Calculated properties

| compound | symmetry | case | functional | remark | calculated direct band gap [eV] | experiment |
|---|---|---|---|---|---|---|
| HfTiS4 | - | two-dimensional crystal, +3% biaxial strain in its plane | vdW-DF-cx | - | 0.601 | - |
| beta-tridymite SiO2 | P63/mmc | -3% biaxial strain in the (11-20) plane | PBE0@PBE | - | 7.789 | unstrained SiO2 (P42/mnm): optical gap = 8.75 eV (single crystal, 290 K, optical absorption threshold) |
| LuScTa2O8 | Cm | -1% uniaxial strain along [100] | GGA-PBE | - | 4.034 | - |
| GeSnS3Se | P3m1, trigonal | -4.5% biaxial strain in the (0001) plane, other dimensions held | HSE | doubtful: the gap is so narrow that the bands may be crossed or inverted | 1.235 | - |
| BaSnF6 | R-3, rhombohedral | - | GGA-PBE | - | 5.535 | - |
| Ge2COS | Cc, monoclinic | -1.5% biaxial strain in the (001) plane | PBE0@PBE | - | 3.385 | - |
| Hf2ZrTiO8 | Pmm2 | - | GGA-PBEsol | - | 2.285 | - |
| GeSb2Se2Te2 | - | sheet, +0.75% biaxial strain in its plane | GGA-PBE | - | 0.580 | - |
| Al2PAs | P3m1, trigonal | - | GW (G₀W₀@PBE) | - | 2.775 | - |
| Na3AsS4 | P-43m, cubic | - | GGA-PBEsol | - | 2.769 | - |
| MgZnO2 | R-3m, rhombohedral | -1% uniaxial strain along [11-20] | HSE06+D3(BJ) | - | 4.041 | MgZnO2 (alloy, P63mc): band gap = 4.5 eV (film) |
| W4S3Se4Te | Cm, monoclinic | -0.8% uniaxial strain along [010] | PBE0@PBE | - | 2.449 | - |
| Ga2Al2SnO8 | C2/m | +2% biaxial strain in the (001) plane, other dimensions held | vdW-DF2 | - | 2.491 | - |
| Sr2OBr2 | Cmmm, orthorhombic | - | LAK | - | 3.982 | - |
| TiO2 | P42/nmc, tetragonal | - | GGA-PBE | - | 2.494 | TiO2 (anatase, I41/amd): smallest direct gap = 3.5 eV |
| Be3ZnO4 | Amm2 | +2.25% uniaxial strain along [010], other dimensions held | GW (G₀W₀@PBE) | - | 5.795 | - |